DFT results

hexagonal AsBaGe [P-6m2] | r2SCAN+SOC (remark: doubtful: it includes the strain energy of another functional's geometry) | formation energy from the elements -0.74 eV per atom
K2MgGeS4 [C2], (100) surface, 7.1 Å film | DFT-PBEsol | electron affinity χ 2.00 eV
foordite (tin niobate) | DFT-HSE06 | a-axis lattice constant 17.15 Å | b 4.873 Å | unit-cell edge length c 5.591 Å; vs observed: SnNb2O6 (C2/c): a = 17.12 Å (film, 20 nm, X-ray diffraction, on the paper's own axes)
monoclinic Rb2SnTe4Zn2 [C2/m] | DFT-HSE06 | theoretical bandgap energy 1.01 eV
monoclinic silicon(110) surface [P21/m], hydrogen-terminated film, 9.7 Å thick | TASK | valence band maximum below the vacuum level 4.86 eV
orthorhombic RuV11(001) surface [Immm], 12.5 Å thick film | DFT-PBEsol | DOS within ~0.2 eV of EF 1.312 states/eV per atom
monoclinic Ca7CuO12Pt2 [C2], N atom occupying an O lattice site (site 3 of 6), 1-in-24 replacement | DFT-PBEsol | total magnetic moment per cell 1 Bohr magnetons | maximum spin magnetic moment on a single atom 0.531 Bohr magnetons
orthorhombic Ag6Sn2Zn [Immm], neutral Zn-on-Ag antisite defect (11-fold site), 27-site supercell, all Δμ = 0 relative to the elemental phases | rMS-RPBEl (remark: doubtful: it includes the strain energy of another functional's geometry) | E_form 0.03 eV
rhombohedral BaBiO3 [R-3], K substituting for Bi (site 2 of 2), 1 in 8 | DFT-PBEsol | DOS within ~0.4 eV of EF 0.115 states/eV per atom
monoclinic CdMgSeTe(010) surface [Cc], 13.2 Å thick film | r2SCAN+D3(BJ)-ATM | valence band maximum below the vacuum level 6.03 eV
monoclinic Ag2GeS3(010) surface [Cc], 12.1 Å thick film | r2SCAN+D3(BJ)-ATM | valence band maximum below the vacuum level 5.98 eV
orthorhombic chromium antimony triselenide [Pnma] | r2SCAN+rVV10 | maximum spin magnetic moment on a single atom 3.035 Bohr magnetons